First-principles data

| formula | symmetry | experimental value | method | atomic volume [Å³/atom] |
|---|---|---|---|---|
| Ru3Rh6Pt2 | P-1 | - | r²SCAN | 13.9 |
| FrMoCl6 | C2/c | - | r2SCAN+U+rVV10 | 28.4 |
| Hf2ZrSn | P4/mmm | - | r²SCAN | 21.8 |
| Ba2NiPt6P | R-3m | - | r²SCAN | 20.7 |
| K3VO2(SO4)2 | P21, no. 4 | - | r²SCAN | 16.1 |
| NbFe4Pt5 | P4/mmm, no. 123 | - | r²SCAN | 14.4 |
| La4Cu2N | I4/mmm, no. 139 | - | r²SCAN | 26.2 |
| BaB2H6 | R3m, no. 160 | - | r2SCAN+rVV10 | 11.1 |
| C16H13CuIN2P | P-1 | - | r2SCAN+rVV10 | 11.1 |
| Cs4OIBr | P21/m, no. 11 | - | r2SCAN+rVV10 | 42.5 |
| Pd7Ga2Sn | I4/mmm, no. 139 | - | r²SCAN | 16.2 |
| ZnGa8 | I4/mmm | - | r²SCAN | 17.4 |
| Pd7Cu4In | P-1, no. 2 | - | r²SCAN | 14.3 |
| Rb2VI5 | Cm, no. 8 | - | r2SCAN+U+rVV10 | 44.7 |
| K3ScOs2O9 | P-3m1 | - | r²SCAN | 12.3 |
| RhPdZn4 | C2/m, no. 12 | - | r²SCAN | 13.7 |
| Zr4CoNiSb2 | Pm | - | r²SCAN | 19.9 |
| Co2Ni3Rh | C2/m, no. 12 | - | r²SCAN | 11.3 |
| MgPtNbO6 | P42nm, no. 102 | - | r²SCAN | 11.2 |
| VI2Br | Amm2, no. 38 | - | r2SCAN+U+rVV10 | 33.9 |
| TiMnCoSn | F-43m, no. 216 | - | r²SCAN | 15.1 |
| La2PdPt4Ga3 | P-4m2, no. 115 | - | r²SCAN | 19.4 |
| Cs2ThPuS4 | P2/m, no. 10 | - | r2SCAN+rVV10 | 30.5 |
| C32H22Cd2N6O14 | P-1 | - | r2SCAN+rVV10 | 10.6 |
| Mo2Pd9Zn | P4/mmm, no. 123 | - | r²SCAN | 14.8 |
| SrPbIn2I6 | R3, no. 146 | - | r2SCAN+rVV10 | 45.5 |
| NpSi | Cmcm | volume 21.04 Å³/atom (diffraction) | r²SCAN | 22.5 |
| KAg2AmTe4 | I4mm | - | r2SCAN+rVV10 | 28.5 |
| K3Ce3MgS8 | R-3m | - | r2SCAN+rVV10 | 27.6 |
| rhodium ditelluride | C2/m, no. 12 | RhTe2 (Pa-3): volume 22.27 Å³/atom (diffraction) | r²SCAN | 24.1 |
| YMoN3 | Pmc21, no. 26 | - | r²SCAN | 13.0 |
| CsK4GaO4 | Pbca, no. 61 | - | r²SCAN | 19.9 |